Calculated properties

Task: estimate the r2SCAN, harmonic result for BaPtHI (space group R3m) (element: Ba).
Answer: root-mean-square displacement of Ba along one axis at 298 K by r2SCAN 0.177 Å

Q: What does r²SCAN give for CsNa(IO3)2 (space group R3)?
A: The density is 4.46 g/cm³, the energy above competing phases is 32 meV/atom and the cohesive energy is 3.09 eV/atom.

Q: What does r²SCAN give for Y4SnGe3O14 (space group R-3m)?
A: The electron effective mass is 0.36 m_e.

Q: What does PBEsol with the coupling to phonons give for RbReO3 (space group Pm-3m)?
A: The Sommerfeld coefficient γ is 4.47 mJ/(mol K²).

Task: estimate the r²SCAN result for Au3Cs (space group R-3m, no. 166).
Answer: width of the hyperbolic range of photon energy 1.24 eV, chroma C* 4, lightness L* 74, redness a* 3, yellowness b* 2 and least plasma energy over polarisations 2.16 eV

Task: estimate the r²SCAN result for tetragonal potassium cadmium fluoride (remark: without LO-TO splitting).
Answer: highest zone-center phonon 461 cm-1

Task: estimate the HSE result for LiGeBr3 (space group R3c, no. 161).
Answer: theoretical band gap 3.9 eV

Q: What does r²SCAN give for CaHf2TiN4 (space group R-3m) (wavelength: 633, thickness: 10)?
A: The least plasma energy over polarisations is 2.63 eV, the reflectance at 633 nm is 52 %, the plasmonic quality −ε1/ε2 at 633 nm is 0.75, the lightness L* is 67, the redness a* is 10 and the yellowness b* is 34.

Q: What does DD-r2SCANH with spin-orbit coupling give for SnBaNa2S4 (space group I-42m, no. 121)?
A: The theoretical band gap is 4.5 eV.
Measurements on SnBaNa2S4 (tetragonal, I-42d) find a band gap of 3.27 eV (single crystal).

Q: What does r²SCAN give for Pd4SrBa (space group F-43m, no. 216)?
A: The volume is 21 Å³/atom.

Task: estimate the r2SCAN+U result for Co2NiLi6O6F3 (space group C2/m, no. 12).
Answer: theoretical band gap 0.8 eV

Q: What does r2SCAN+rVV10 give for BiSnLi2 (space group Fm-3m, no. 225)?
A: The volume is 22 Å³/atom.

Q: What does r2SCAN+rVV10 give for Tl2BH4Br (space group R3m, no. 160)?
A: The theoretical band gap is 3.1 eV.

Q: What does r²SCAN give for Tc4AcSi2 (space group Cmmm, no. 65)?
A: The magnetic moment is 0.0 μB/atom.

Task: estimate the r²SCAN result for Ni2ThP2 (space group Pnma, no. 62).
Answer: width of the hyperbolic range of photon energy 0.00 eV, chroma C* 2, lightness L* 72, redness a* -1, yellowness b* -2 and least plasma energy over polarisations 2.31 eV

Task: estimate the HSE result for LaH3F6 (space group Pm-3, no. 200).
Answer: theoretical band gap 9.4 eV

Q: What does r2SCAN+rVV10 give for ZrAg2Br6 (space group P-31m, no. 162)?
A: The volume is 28 Å³/atom.

Task: estimate the r2SCAN+D4 result for Cd3Sb2S4Br4 (space group C2/m, no. 12).
Answer: holes' least distance to the next band, among the states near their edge 0.01 eV, hole mass in the lightest direction 1.90 mₑ, hole mass in the heaviest direction 30.05 mₑ and holes' distance to the next band at their edge 0.33 eV

Task: estimate the GGA-PBEsol result for Y2Al (space group Pnma).
Answer: magnetic moment 0.0 μB/atom

Task: estimate the r²SCAN result for matlockite (lead chlorofluoride) (space group P4/nmm, no. 129).
Answer: volume 20 Å³/atom
In the lab, PbClF (P4/nmm) shows a volume of 20.31 Å³/atom (diffraction).

Task: estimate the r2SCAN+rVV10 result for Ba3Ge3H2 (space group C2/m).
Answer: density 4.68 g/cm³, energy above competing phases 25 meV/atom, cohesive energy 3.59 eV/atom and states at Fermi level 0.12 per eV per atom

Q: What does GGA-PBEsol give for AlMgY (space group P-62m, no. 189)?
A: The density is 3.36 g/cm³ and the states at Fermi level is 0.19 per eV per atom.

Q: What does GGA-PBEsol give for La3CaSb2 (space group I4mm, no. 107)?
A: The density is 6.25 g/cm³ and the states at Fermi level is 1.08 per eV per atom.

Q: What does r²SCAN give for IO2F (space group Cc) (remark: without LO-TO splitting)?
A: The highest zone-center phonon is 885 cm-1.